Simulation summary

formula; space group; system; measured; functional; remark; result
cubic Ga3Pu; Pm-3m; -; Ga3Pu (P63/mmc): band gap = 0 eV (a metal, no gap); HSE06; -; calculated energy gap 0.00 eV
orthorhombic GaCdTiMg; Pmmm; (010)-plane biaxial strain: -0.5%; -; PBEsol; -; calculated energy gap 0.00 eV
Nb4Co4SiGe3; P-43m; -; -; PBEsol; -; E_form -0.61 eV/atom
orthorhombic BaAsF; Cmcm; -; -; vdW-DF3-opt2; -; V/N 24.0 Å³ per atom
La2ScInN; P4/mmm; -; -; PBEsol; -; V/N 23.3 Å³ per atom
rhombohedral ScAsO3; R3m; -; -; PBEsol0+SOC; -; "calculated smallest direct gap 6.513 eV; Voigt–Reuss–Hill shear modulus 34.99 GPa; Young's modulus E in the Hill approximation 93.86 GPa; elastic stiffness constant C11 199.5 GPa; elastic stiffness constant C12 115.4 GPa; elastic stiffness constant C13 59.89 GPa"
tetragonal FeMnNbSc; P4/nmm; -; -; PBEsol; -; V/N 14.3 Å³ per atom
trigonal Al2Ag6Ni3Ir; P3m1; fixed IrNi3Cu6Al2 cell; -; AM05; -; density of states N(E) averaged over approximately EF ± 0.4 eV 0.446 states/eV per atom
Zr2PdMn3Al2; P3m1; -; -; r2SCAN; -; "density 6.072 g/cm^3; average nearest-neighbor distance ⟨dNN⟩ 2.639 angstrom; lattice parameter a 4.332 angstrom; c 8.545 angstrom; mean distance d_avg of the 11 nearest atoms from the Mn site 2.797 angstrom"
trigonal molybdenum hexafluoride (MoF6); P-31m; fixed ReF6 cell; -; r2SCAN+D3(BJ); -; "average nearest-neighbor distance ⟨dNN⟩ 1.836 angstrom; mean distance d_avg of the 6 nearest atoms from the Mo site 1.836 angstrom"
hexagonal molybdenum disulfide (MoS2); P-6m2; under an applied pressure of 2 GPa; MoS2 (P63/mmc): electron mass = 0.85 m_e (approximate, electron-doped surface layer, density of order 1e13 cm-2, ARPES); rev-vdW-DF2; -; conduction-band effective mass 0.59 m_e
tetragonal SnMn2YSi; I4mm; -; -; MACE-MPA-0 (machine-learned potential); not the ground state; "elastic stiffness constant C44 68.40 GPa; polycrystalline Poisson's ratio ν (Hill average) 0.250; longitudinal wave velocity of the polycrystalline aggregate 4.800 km s⁻¹; transverse sound velocity vt of the polycrystalline aggregate 2.773 km s⁻¹; Debye temperature from elastic constants 348.3 K"
tetragonal InRh2Nb2; I4/mmm; -; -; HSE12s; doubtful: it relaxed to a cell whose proportions differ from the given one's by over 8%; calculated energy gap 0.00 eV
MgSbTe2Br; C2/m; -; -; PET-OMAD-S (machine-learned potential); -; E_form -0.64 eV/atom
monoclinic Sn3SiS4Se4; P2/m; -; -; LDA; -; calculated energy gap 0.54 eV
tetragonal SnAg2MgS4; I-42m; -; -; mBJ; -; calculated smallest direct gap 1.470 eV